Computed values

Compound & Symmetry & Case & Method & Remark & Result & experiment \\
\hline
trigonal Ti$_2$ZrS$_4$Se$_2$ & P3m1, no. 156 & - & r2SCAN+D3(BJ) & without LO-TO splitting & highest-frequency Γ mode without LO–TO splitting 363 cm-1 & - \\
rhombohedral CaY$_2$SnO$_6$ & R3, no. 146 & +1.5% (10-10) biaxial strain & HSE & - & calculated minimum direct energy gap 5.371 eV; strain energy per atom 4.160 meV per atom; direction-averaged in-plane stress σ$_{ip}$ (positive for tension) 3.182 GPa & - \\
CSi3 & P3m1 & - & rSCAN & - & calculated energy band gap 0.00 eV & - \\
orthorhombic Si$_2$CGe & Fmm2, no. 42 & - & GGA-PBEsol & - & incompressibility 113 GPa & - \\
orthorhombic InSbO$_3$ & Pna2$_1$, no. 33 & - & GGA-PBEsol & - & formation energy from the elements -1.38 eV per atom & - \\
tetragonal ScRh$_2$Ni & P4/mmm, no. 123 & - & GGA-PBEsol & - & direction-averaged ρλ 6.801 10⁻¹⁶ Ω m²; ρ$_{0λ}$ within the basal plane 6.410 10⁻¹⁶ Ω m²; c-axis resistivity scaling figure of merit (ρ$_{0λ}$) 7.746 10⁻¹⁶ Ω m²; Poisson's ratio ν$_H$ in the Hill approximation 0.304; longitudinal sound velocity v$_l$ (polycrystalline) 5.800 km/s; transverse elastic wave velocity in the polycrystal 3.079 km/s & - \\
rhombohedral Hf$_2$GaGe$_3$ & R-3m, no. 166 & - & PET-OMAD-S (machine-learned potential) & without LO-TO splitting & highest-frequency Γ mode without LO–TO splitting 282 cm-1 & - \\
Zn2GaNO2 & Cmc21 & - & HSE & - & calculated energy band gap 2.64 eV & - \\
monoclinic HfZrSn$_2$Se$_4$Te$_4$ & C2/m, no. 12 & - & r2SCAN+D3(BJ) & - & DOS within ~0.4 eV of E$_F$ 0.165 states/eV per atom; highest phonon frequency at q = 0 for the cell used in the calculation 244.6 cm-1; E$_{mix}$ (ref. HfSnSe$_2$Te$_2$ and ZrSnSe$_2$Te$_2$, both P-3m1) 0.159 meV per atom & - \\
Cu5Si & P-62m & -1% uniaxial strain along [11-20] & PET-MAD-S 1.6 (machine-learned potential) & - & lowest q = 0 optical phonon frequency ν$_{opt}$ (minus sign if imaginary) 131.2 cm-1 & - \\
tetragonal BaPdZn$_2$Si & I4mm, no. 107 & applied [110]–[001] shear of +3% & r2SCAN+D3(BJ)-ATM & - & calculated energy band gap 0.00 eV & - \\
triclinic Na$_2$CdSnSeS$_3$ & P1, no. 1 & - & LDA & - & harmonic average of the effective mass of holes over crystal directions 0.581 m_0 & - \\
orthorhombic LaYMn$_2$Ru$_2$P$_4$ & C222, no. 21 & - & PBEsol+DMFT & - & maximum dynamically screened moment of a d shell in the paramagnetic state 0.387 μ_B; maximum short-time (τ = 0) d-shell moment 1.939 μ_B; QP mass enhancement 1.293 & - \\
cubic WMo$_2$ & Fd-3m, no. 227 & cell parameters taken from WCr$_2$ & optB86b-vdW & - & DOS within ~0.2 eV of E$_F$ 0.950 states/eV per atom & - \\
orthorhombic MgIn$_3$Sc$_4$Ni$_2$ & Amm2, no. 38 & - & MACE-MPA-0 (machine-learned potential) & - & transverse elastic wave velocity in the polycrystal 2.200 km/s; θ$_D$^el 269.1 K & - \\
monoclinic AgCoSeS & Cm, no. 8 & - & MACE-MPA-0+D3(BJ) (machine-learned potential) & - & incompressibility 68 GPa & - \\
monoclinic BaAuAgSnGe & C2, no. 5 & - & HISS+SOC & - & DOS within ~0.4 eV of E$_F$ 0.315 states/eV per atom & - \\
tetragonal HfNiSi & P4/nmm, no. 129 & - & r²SCAN & without LO-TO splitting & highest-frequency Γ mode without LO–TO splitting 386 cm-1 & - \\
monoclinic Ga$_3$AlAsSb$_2$P & Pm, no. 6 & - & LDA & - & highest phonon frequency at q = 0 for the cell used in the calculation 411.4 cm-1; E$_{mix}$ (ref. Ga$_3$AlAsSb$_3$ and Ga$_3$AlAsP$_3$, both Pmm2) 16.39 meV per atom & - \\
orthorhombic Cs$_2$H$_4$AsP & Imm2, no. 44 & - & GGA-PBEsol & - & mean electronic dielectric constant ε$_∞$ 4.397; n$_∞$ (orientational average) 2.097 & - \\
fluorite-type SrCl2 & Fm-3m & - & GGA-PBEsol & - & unit-cell edge length a 6.914 angstrom; ρ 3.185 g cm⁻³; average nearest-neighbour interatomic distance 2.994 angstrom; distance from chlorine to the closest atom in its first coordination shell 2.994 angstrom; largest Cl–ligand distance in the first coordination shell 2.994 angstrom & a = 6.99 Å (CaF2 type), density = 3.05 g/cm³ (given as specific gravity) \\
LiNbO3-type MgTiO3 & R3c & +1% biaxial strain in the (10-10) plane & rigid-ion Morse (force field) & - & V/N 10.4 A^3/atom & unstrained MgTiO3 (R-3): volume = 10.25 Å³/atom (diffraction) \\
monoclinic In$_4$Sn & C2/m, no. 12 & - & HSE12 & - & calculated energy band gap 0.00 eV & - \\
orthorhombic Ba$_4$P$_2$O & Cmce, no. 64 & -0.5% (001) biaxial strain & GGA-PBEsol & - & V/N 30.4 A^3/atom & - \\
gamma′-tetracobalt nitride & - & +0.8% (001) biaxial strain & LDA & - & DOS within ~0.2 eV of E$_F$ 1.447 states/eV per atom; electron spin polarization in an energy window around E$_F$ -75.15 %; maximum atom-resolved spin moment 1.852 μ_B & Co4N (Pm-3m): ordered moment = 1.43 μB (film, for Co, 300 K, XMCD) \\
trigonal NaGeO$_6$I & P312, no. 149 & - & SevenNet-0 (machine-learned potential) & - & elastic stiffness c44 14.06 GPa; Poisson's ratio ν$_H$ in the Hill approximation 0.294; longitudinal sound velocity v$_l$ (polycrystalline) 4.774 km/s; transverse elastic wave velocity in the polycrystal 2.577 km/s; θ$_D$^el 361.3 K & - \\
tetragonal Rb$_2$NbSeBr$_5$ & I4mm, no. 107 & - & GGA-PBEsol & doubtful & CBM effective mass 1.17 m_0 & - \\
tetragonal Pb$_2$NbO$_4$ & I4/mmm, no. 139 & - & optB86b-vdW & - & V/N 15.2 A^3/atom & - \\
trigonal Cs$_2$LiInCl$_6$ & P-3m1, no. 164 & - & PET-OMat-S (machine-learned potential) & without LO-TO splitting & highest-frequency Γ mode without LO–TO splitting 309 cm-1 & Cs2LiInCl6 (R-3m): highest zone-centre phonon = 321 cm⁻¹ (powder, Raman) \\
monoclinic In$_2$Al$_3$GaP$_4$Sb$_2$ & Cm, no. 8 & - & OFR2 & doubtful: it includes the strain energy of another functional's geometry & E$_{mix}$ (ref. InGa$_2$P$_2$Sb and InAl$_2$P$_2$Sb, both Cm) 1.708 meV per atom & - \\
KAsO3 & R-3 & - & GGA-PBEsol & - & n$_∞$ (orientational average) 1.833; optical anisotropy Δn (n$_e$ − n$_o$) -0.195 & - \\
B3 aluminum phosphide & - & - & PET-MAD-S 1.6 (machine-learned potential) & - & average κ$_L$ at 300 K 117.7 W/m-K; mean κ$_{lat}$ of the monoisotopic crystal at T = 300 K 117.7 W/m-K & thermal conductivity = 0.9 W/(cm K) (zincblende) \\